First-principles data

hybrid DFT (HSE06) predicts that HoPaSi2O8 (I-4m2) (remark: 4f levels left out) has a calculated min. direct gap of 4.92 eV, a calculated E_gap with SO coupling of 4.62 eV and a calculated smallest same-k valence-to-conduction gap with SOC of 4.62 eV.

hybrid DFT (HSE06) gives PdSeO3 (P21/m) a calculated min. direct gap of 3.22 eV and a calculated E_gap with SO coupling of 2.79 eV. When PdSeO3 (P21/m) is measured, the optical gap is 2.71 eV (nanostructure, 2 layers, UV-vis absorption).

hybrid DFT (HSE06) predicts that LaCuTeSe (P21/c) has a calculated min. direct gap of 1.02 eV, a calculated E_gap with SO coupling of 0.81 eV and a calculated smallest same-k valence-to-conduction gap with SOC of 0.81 eV.

r2SCAN+rVV10 gives C6H8MnN10O2 (Aea2) a calculated min. direct gap of 2.44 eV.

hybrid DFT (HSE06) gives Cs2HgWCl6 (R-3m) a calculated min. direct gap of 1.56 eV.

hybrid DFT (HSE06) predicts that Li2PaPuCl8 (P-1) has a calculated min. direct gap of 0.41 eV.

hybrid DFT (HSE06) predicts that K3CaHP2O8 (C2/m) has a calculated min. direct gap of 6.91 eV and a calculated E_gap with SO coupling of 6.91 eV.

hybrid DFT (HSE06) predicts that Rb3Cr2NpSe6 (C2/m) has a calculated min. direct gap of 1.41 eV.

hybrid DFT (HSE06) predicts that BiTeAt (P3m1) has a calculated min. direct gap of 1.50 eV, a calculated E_gap with SO coupling of 0.08 eV and a calculated smallest same-k valence-to-conduction gap with SOC of 0.08 eV.

hybrid DFT (HSE06) gives Cd2P2O7·2H2O (P-1) a calculated min. direct gap of 5.36 eV and a calculated E_gap with SO coupling of 5.29 eV.

r2SCAN+rVV10 predicts that NaSrNpBr6 (P-31c) has a calculated min. direct gap of 1.91 eV and a calculated E_gap with SO coupling of 1.76 eV.

hybrid DFT (HSE06) predicts that LaTa3O9 (P21/m) has a calculated min. direct gap of 4.80 eV, a calculated E_gap with SO coupling of 4.65 eV and a calculated smallest same-k valence-to-conduction gap with SOC of 4.77 eV. Measurements on LaTa3O9 (perovskite) find a band gap of 3.87 eV.

hybrid DFT (HSE06) gives Ra2AcNbO6 (C2/m) a calculated min. direct gap of 4.59 eV, a calculated E_gap with SO coupling of 4.36 eV and a calculated smallest same-k valence-to-conduction gap with SOC of 4.42 eV.

hybrid DFT (HSE06) predicts that Cs2TlVI6 (C2/m) has a calculated min. direct gap of 1.86 eV and a calculated E_gap with SO coupling of 1.73 eV.

hybrid DFT (HSE06) predicts that Ag4NiTeO6 (P-1) has a calculated min. direct gap of 1.58 eV and a calculated E_gap with SO coupling of 1.46 eV.

hybrid DFT (HSE06) gives C15H18Cl2S2 (C2/c) a calculated min. direct gap of 4.45 eV and a calculated E_gap with SO coupling of 4.41 eV.

hybrid DFT (HSE06) gives NaMg2MnBr8 (P2/m) a calculated min. direct gap of 1.21 eV.

r2SCAN+U gives RbBaNpO4 (I4mm) a calculated min. direct gap of 2.04 eV and a calculated E_gap with SO coupling of 1.80 eV.

hybrid DFT (HSE06) gives SrNpBr6 (C2/m) a calculated min. direct gap of 2.96 eV.

hybrid DFT (HSE06) predicts that Ba2SrPoO6 (R-3) has a calculated min. direct gap of 3.72 eV, a calculated E_gap with SO coupling of 3.52 eV and a calculated smallest same-k valence-to-conduction gap with SOC of 3.77 eV.

hybrid DFT (HSE06) predicts that PaBr3Cl (Cmcm) has a calculated min. direct gap of 2.97 eV.

hybrid DFT (HSE06) gives GaF3 (Pnma) a calculated min. direct gap of 7.71 eV and a calculated E_gap with SO coupling of 7.70 eV. In experiments on GaF3 (R-3c), the band gap is 9.8 eV. In experiments on GaF3 (rhombohedral, R-3c), the band gap is 9.6 eV.

hybrid DFT (HSE06) predicts that Cr3SeI6Br (P3m1) has a calculated min. direct gap of 1.65 eV and a calculated E_gap with SO coupling of 1.14 eV.

hybrid DFT (HSE06) gives C11H10CrO3 (P21/m) a calculated min. direct gap of 4.08 eV and a calculated E_gap with SO coupling of 4.08 eV.

hybrid DFT (HSE06) predicts that C25H28O4 (P1) has a calculated min. direct gap of 4.41 eV and a calculated E_gap with SO coupling of 4.33 eV.

hybrid DFT (HSE06) gives K2AgAsBr6 (R-3) a calculated min. direct gap of 2.85 eV and a calculated E_gap with SO coupling of 1.89 eV.

hybrid DFT (HSE06) predicts that BaEuF5 (C2/c) has a calculated min. direct gap of 5.32 eV.

hybrid DFT (HSE06) predicts that SrBiBSe4 (C2/m) has a calculated min. direct gap of 1.93 eV, a calculated E_gap with SO coupling of 1.45 eV and a calculated smallest same-k valence-to-conduction gap with SOC of 1.71 eV.

hybrid DFT (HSE06) predicts that KCo2ScCl8 (C2/m) has a calculated min. direct gap of 4.16 eV.

r2SCAN+rVV10 gives Cs2Nd2PaS6 (C2/m) (remark: 4f levels left out) a calculated min. direct gap of 0.58 eV and a calculated E_gap with SO coupling of 0.47 eV.

hybrid DFT (HSE06) gives LaFeIrO6 (P312) a calculated min. direct gap of 1.54 eV.

hybrid DFT (HSE06) gives Rb2PbSn2Se4 (C2/m) a calculated min. direct gap of 1.25 eV, a calculated E_gap with SO coupling of 1.09 eV and a calculated smallest same-k valence-to-conduction gap with SOC of 1.15 eV.